Calculated properties

Task: estimate the DFT (r2SCAN) result for Ga5AlN2P4 [P3m1, #156].
Answer: cell parameter a 3.649 Å, c lattice constant 17.92 Å, crystallographic density Dx 4.240 g cm⁻³, average nearest-neighbor distance 2.164 Å, minimum first-shell coordination distance d_min of P 2.287 Å and longest P–X distance (X = first-shell neighbor) 2.359 Å

Task: estimate the DFT (r2SCAN) result for In4B2P3As3 [P3m1] (at 4 GPa).
Answer: cell parameter a 3.871 Å, c lattice constant 19.55 Å, crystallographic density Dx 5.227 g cm⁻³, average nearest-neighbor distance 2.274 Å and average B-site bond length (4 nearest neighbors) 2.215 Å

Task: estimate the hybrid DFT (HSE06) result for PbB2HfO6 [R-3, #148].
Answer: cell parameter a 5.052 Å, c lattice constant 16.83 Å, crystallographic density Dx 6.739 g cm⁻³ and average nearest-neighbor distance 1.567 Å

Experimentally, SnS2 (P-3m1) has a = 3.67 Å (CdI2-type layered, single crystal, HRTEM) and a density of 4.5 g/cm³ (berndtite, synthetic).
Q: What does r²SCAN+D3(BJ) give for 2H-SnS2 [P-3m1]?
A: The cell parameter a is 3.658 Å, the c lattice constant is 5.945 Å, the crystallographic density Dx is 4.406 g cm⁻³, the average nearest-neighbor distance is 2.569 Å, the minimum first-shell coordination distance d_min of Sn is 2.569 Å and the longest Sn–X distance (X = first-shell neighbor) is 2.569 Å.

Q: What does DFT (r2SCAN) give for AlBAsSb [Pmm2, #25] (+4.5% [001] uniaxial strain)?
A: The cell parameter a is 3.763 Å, the b-axis length is 3.812 Å, the c lattice constant is 5.920 Å, the crystallographic density Dx is 4.585 g cm⁻³, the average nearest-neighbor distance is 2.311 Å and the minimum first-shell coordination distance d_min of B is 2.228 Å.

Q: What does DFT (r2SCAN) give for InAl3PAs3 [Pmm2] (-3% uniaxial strain along [010])?
A: The cell parameter a is 4.053 Å, the b-axis length is 3.929 Å, the c lattice constant is 11.64 Å, the crystallographic density Dx is 4.047 g cm⁻³, the average nearest-neighbor distance is 2.441 Å and the minimum first-shell coordination distance d_min of As is 2.430 Å.

Q: What does r²SCAN+rVV10 give for Zn4Se3Te [Pmm2, #25]?
A: The cell parameter a is 4.114 Å, the b-axis length is 8.214 Å, the c lattice constant is 5.607 Å, the crystallographic density Dx is 5.486 g cm⁻³, the average nearest-neighbor distance is 2.529 Å and the minimum first-shell coordination distance d_min of Te is 2.665 Å.

Task: estimate the DFT (r2SCAN) result for Be6S5O [P31m, #157] (under biaxial strain of +1.6% in the (0001) plane).
Answer: cell parameter a 5.835 Å, c lattice constant 5.410 Å, crystallographic density Dx 2.398 g cm⁻³, average nearest-neighbor distance 1.934 Å, minimum first-shell coordination distance d_min of Be 1.716 Å and longest Be–X distance (X = first-shell neighbor) 2.084 Å

Task: estimate the DFT (r2SCAN) result for YRu2Si2 [Fmmm, #69].
Answer: cell parameter a 5.890 Å, b-axis length 5.891 Å, c lattice constant 9.534 Å, crystallographic density Dx 6.972 g cm⁻³, average nearest-neighbor distance 2.523 Å and mean Ru–neighbor distance (4 nearest neighbors) 2.363 Å

Task: estimate the hybrid DFT (HSE06) result for CdGaSbS [R3m] (-0.8% biaxial strain in the (11-20) plane).
Answer: cell parameter a 4.247 Å, c lattice constant 20.60 Å, crystallographic density Dx 5.169 g cm⁻³, average nearest-neighbor distance 2.468 Å, minimum first-shell coordination distance d_min of Ga 2.329 Å and longest Ga–X distance (X = first-shell neighbor) 2.616 Å

Q: What does DFT (r2SCAN) give for InGa2AsSb2 [P3m1, #156]?
A: The cell parameter a is 4.333 Å, the c lattice constant is 10.67 Å, the crystallographic density Dx is 5.482 g cm⁻³, the average nearest-neighbor distance is 2.628 Å, the minimum first-shell coordination distance d_min of Ga is 2.599 Å and the longest Ga–X distance (X = first-shell neighbor) is 2.665 Å.

Q: What does DFT (r2SCAN) give for Sc2GaAl [Fm-3m, #225]?
A: The cell parameter a is 6.714 Å, the crystallographic density Dx is 4.095 g cm⁻³ and the average nearest-neighbor distance is 2.907 Å.

Q: What does DFT (r2SCAN) give for TaFeNiAl [I-4m2, #119]?
A: The cell parameter a is 4.206 Å, the c lattice constant is 5.950 Å, the crystallographic density Dx is 10.17 g cm⁻³, the average nearest-neighbor distance is 2.576 Å and the mean Al–neighbor distance (8 nearest neighbors) is 2.576 Å.

As measured, CuSiO3 (orthorhombic, CuGeO3 type, Pmma) has a = 8.774, b = 2.833, c = 4.636 Å (powder, standard setting, X-ray diffraction, on the paper's own axes).
Task: estimate the r²SCAN+D3(BJ) result for CuSiO3 [Pmma, #51] (+1.5% [010] uniaxial strain) (remark: not the ground state).
Answer: cell parameter a 8.621 Å, b-axis length 2.871 Å, c lattice constant 4.574 Å, crystallographic density Dx 4.096 g cm⁻³, average nearest-neighbor distance 1.686 Å and minimum first-shell coordination distance d_min of Si 1.615 Å

In experiments on Ca2SnO4 (orthorhombic Pb2PtO4-type, Pbam), a = 5.75, b = 9.699, c = 3.266 Å (powder XRD, on the paper's own axes).
Task: estimate the DFT (r2SCAN) result for Ca2SnO4 [Pbam] (at 6 GPa).
Answer: cell parameter a 5.677 Å, b-axis length 9.537 Å, c lattice constant 3.229 Å, crystallographic density Dx 4.993 g cm⁻³, average nearest-neighbor distance 2.131 Å and minimum first-shell coordination distance d_min of Ca 2.316 Å

Experimentally, unstrained SnSb2Te4 (hR7, R-3m) has a = 4.31, c = 41.7 Å (electron diffraction). Experimentally, unstrained SnSb2Te4 (trigonal, R-3m) has a density of 6.493 g/cm³ (calculated from lattice parameters).
Q: What does r²SCAN+rVV10 give for SnSb2Te4 [R-3m] (-0.5% uniaxial strain along [1-100])?
A: The cell parameter a is 4.318 Å, the c lattice constant is 42.23 Å, the crystallographic density Dx is 6.356 g cm⁻³, the average nearest-neighbor distance is 3.050 Å, the minimum first-shell coordination distance d_min of Sn is 3.124 Å and the longest Sn–X distance (X = first-shell neighbor) is 3.127 Å.